First-principles data

Formula & Symmetry & Functional & Atomic volume [Å³/atom] & measured \\
\hline
Gd3InN & Pm-3m & PBE & 23.3 & volume = 23.00 Å³/atom (diffraction) \\